First-principles data

formula  system  method  calculated band gap Eg [eV]  experimental value
open-framework silicon (Si24)  -3.6% uniaxial strain along [010]  GGA-PBE  0.31  unstrained Si (Cmcm): band gap = 1.29 eV (powder, optical absorption edge)